PBEsol predicts that TaAg (P4/nmm) has a density of states N(E) averaged over approximately EF ± 0.2 eV of 0.807 states/eV per atom and a mean magnitude of the group velocity on the Fermi surface of 4.197 10⁵ m/s.

RPBE predicts that SnSi7C8 (F-43m) has a directionally averaged hole effective mass (harmonic mean) of 0.675 m_0.

PBEsol gives ZrSi2 (Cmcm) a length of lattice vector a of 3.674 angstrom, a lattice constant b of 14.55 angstrom, a unit-cell parameter c of 3.662 angstrom, a mass per unit volume of 5.000 g/cm3, a mean NN distance of 2.568 angstrom and a minimum interatomic distance of 2.414 angstrom. In the lab, ZrSi2 (Cmcm) shows a = 3.697, b = 14.74, c = 3.666 Å (powder, Debye-Scherrer X-ray diffraction, on the paper's own axes) and a density of 4.9 g/cm³ (300 K).

PBE predicts that a neutral O vacancy defect (Vac(O)) (3-fold site) in Bi13O20 (I23) (33-atom supercell) (remark: doubtful: the average over energy may be far from the value at the Fermi level itself, and can even change the other way) has a density of states N(E) averaged over approximately EF ± 0.4 eV of 0.092 states/eV per atom.

PBE predicts that Hf3ZrTe3S2Se3 (Cm) (remark: doubtful) has a density of states N(E) averaged over approximately EF ± 0.4 eV of 0.153 states/eV per atom.

r2SCAN predicts that ScInN2 (P3m1) has an elastic stiffness constant C13 of 107.8 GPa, an elastic stiffness constant C33 of 164.9 GPa and an elastic stiffness constant C44 of 53.33 GPa.

PBEsol predicts that the (110) surface of chalcopyrite CuInSe2 (I-42d) (10.2 Å film) has an ionization potential (IP) of 5.01 eV. In the lab, CuInSe2 (I-42d) shows an ionisation energy of 5.65 eV (single crystal, (011) face, photoelectron spectroscopy).

PBEsol gives As substituting for O (site 1 of 5) in WReO6 (Pmma) (8.33% As) a density of states N(E) averaged over approximately EF ± 0.4 eV of 0.204 states/eV per atom.

r2SCAN gives the BaNCSCl (010) surface (P21/m) (film thickness 7.0 Å) an ionization potential (IP) of 5.64 eV.

SevenNet-l3i5 (machine-learned potential) gives neutral As on the In site (As(In)) in In2AsP (P-4m2) (32-atom host supercell, chemical potentials taken from the elemental phases) a formation energy of 1.29 eV.

PBE predicts that the wolframite-type ScTaO4 (001) surface (film thickness 10.3 Å) has a surface energy of 1.27 J m⁻².

LDA gives YSc3In2N6 (C2/m) an effective mass of electrons of 0.30 m_0.